DFT results

When TaWVO6 in No. 102 is calculated with PET-OMat-S (machine-learned potential) (remark: not the ground state), the volume is 12 Å³/atom.

When Al2BAs3 in No. 119 is calculated with DFT-r2SCAN, the volume is 20 Å³/atom.

In experiments on unstrained RuSn2 (I4/mcm), the volume is 19.37 Å³/atom (diffraction). We ran DFT-PBEsol on RuSn2 in I4/mcm (+0.8% biaxial strain in the (100) plane) and found that its volume is 19 Å³/atom.

When AlBN2 in No. 31 (at 16 GPa) is calculated with vdW-DF3-opt1, the volume is 8 Å³/atom.

We ran SCAN+rVV10 on Zr2HfSe6 in No. 162 and found that its volume is 25 Å³/atom.

We ran DFT-r2SCAN on W3NbTa2 in No. 65 and found that its volume is 17 Å³/atom.

When Pd4Nb in No. 87 is calculated with PET-OMat-S (machine-learned potential), the volume is 16 Å³/atom.

We ran PET-OMat-S (machine-learned potential) on Co3Hf in No. 221 and found that its volume is 13 Å³/atom.

When Y8Si5C in No. 82 (+2.4% biaxial strain in the (001) plane) is calculated with PET-OMat-S (machine-learned potential), the volume is 24 Å³/atom.

When RhCsSe2 in No. 166 is calculated with WC, the volume is 25 Å³/atom.

When CdIr2Sn2 in P-3m1 (+1% biaxial strain in the (0001) plane) is calculated with SCAN, the volume is 19 Å³/atom.

We ran DFT-r2SCAN on CuAu2AsSe4 in I-42m and found that its volume is 24 Å³/atom.

When ordered Mg0.75Hg0.25O in No. 12 is calculated with optB88-vdW, the volume is 11 Å³/atom.

We ran DFT-PBEsol on Ga2Sr3Se6 in No. 139 and found that its volume is 27 Å³/atom.

Experiment gives unstrained Pb3O4 (P42/mbc) a volume of 18.20 Å³/atom (293 K, diffraction). When lead tetroxide in No. 55 (+1.5% uniaxial strain along [010]) is calculated with r2SCAN+rVV10, the volume is 17 Å³/atom.

We ran DFT-HSE06 on CuCsFr2F6 in No. 225 and found that its volume is 21 Å³/atom.

We ran PET-OMAD-S (machine-learned potential) on GaLa3 in No. 139 and found that its volume is 28 Å³/atom.

We ran PET-OMat-S (machine-learned potential) on ZrCaN2 in No. 166 (at 1.5 GPa) and found that its volume is 13 Å³/atom.

When A15 PdTi3 is calculated with DFT-PBEsol, the volume is 16 Å³/atom.

Experimentally, ZnSe (P63mc) has a volume of 22.39 Å³/atom (diffraction). We ran Stillinger-Weber (force field) on 2H-zinc monoselenide and found that its volume is 23 Å³/atom.

In experiments on Ti3Al (P63/mmc), the volume is 16.72 Å³/atom (300 K, diffraction). We ran DFT (LDA) on D019 trititanium aluminide and found that its volume is 16 Å³/atom.

When InPtZr in No. 194 is calculated with r2SCAN+rVV10, the volume is 19 Å³/atom.

When Pt10TaHf in No. 12 (-1% biaxial strain in the (001) plane) is calculated with CHGNet 0.3.0 (machine-learned potential), the volume is 16 Å³/atom.

We ran DFT-r2SCAN on GaLaSe2 in No. 4 (+3% biaxial strain in the (001) plane) and found that its volume is 26 Å³/atom.